DFT results

Crystal & Symmetry & System & Functional & Remark & Cell volume per atom [Å3/atom] & expt. \\
\hline
La2O3 & Pbcn & - & PET-OMAD-S (machine-learned potential) & - & 17 & La2O3 (Ia-3): volume 18.62 Å³/atom (diffraction) \\
TaRh2 & Cmmm & -1.6% biaxial strain in the (001) plane & r2SCAN meta-GGA & - & 15 & - \\
SrTiSi2O7 & Cmcm & +0.75% uniaxial strain along [001] & SevenNet-l3i5 (machine-learned potential) & - & 13 & - \\
LiScNiSi (lithium scandium nickel silicide) & F-43m, #216 & - & Hartree-Fock & - & 14 & - \\
Ti3Zn2Ga & P4/mmm & - & PET-OMat-S (machine-learned potential) & - & 16 & - \\
LiAgS & Cmme & - & r2SCAN meta-GGA & - & 19 & - \\
ZnSnS3 & R-3 & - & SevenNet-0 (machine-learned potential) & doubtful: it relaxed to a cell whose proportions differ from the given one's by over 8% & 25 & - \\
Hf3Ge3N8 & R-3m, #166 & - & r2SCAN meta-GGA & - & 12 & - \\
In5GaAs2Sb4 & P3m1 & - & PET-OMat-S (machine-learned potential) & - & 33 & - \\
LaYPd2 & Pm & - & DFT (PBEsol) & - & 23 & - \\
TiCoGe (titanium cobalt germanide) & P63/mmc, #194 & - & DFT-LDA & - & 13 & - \\
InGaP2 (indium gallium phosphide) & Cmmm, #65 & at 6 GPa & PET-OMat-S (machine-learned potential) & - & 23 & - \\
Al5N4As & I-4m2, #119 & - & HSE12s & - & 12 & - \\
CaCdF4 & P4/mmm & - & DFT (PBEsol) & - & 13 & - \\
WIrO4 (tungsten iridium oxide) & Cmmm, #65 & - & mBEEF & - & 11 & - \\
Nb-Mn-Co-Pd compound Nb6Mn4CoPd & I4/mmm, #139 & - & PET-OMat-S (machine-learned potential) & - & 15 & - \\
HgCdSe2 (mercury cadmium selenide) & Cm, #8 & - & r2SCAN+D3(BJ)+SOC & - & 29 & - \\
CsAg2F3 (cesium silver fluoride) & Immm, #71 & - & r2SCAN+SOC & - & 19 & - \\
TiFeMo & Imma & - & r2SCAN meta-GGA & - & 14 & - \\
Cu2S3 (copper sulfide) & Fdd2, #43 & - & DFT (PBEsol) & - & 17 & - \\
ZrSn3Te8 (zirconium tin telluride) & P2/m, #10 & - & DFT-LDA & - & 30 & - \\
Zr2CO & R-3m & at 4 GPa & MACE-MPA-0 (machine-learned potential) & - & 12 & - \\
MgGeN2 & R3m, #160 & - & rev-vdW-DF2 & - & 12 & - \\
Ba4SSe3 & Cmmm, #65 & - & PET-OMAD-S+D3(BJ) (machine-learned potential) & - & 33 & - \\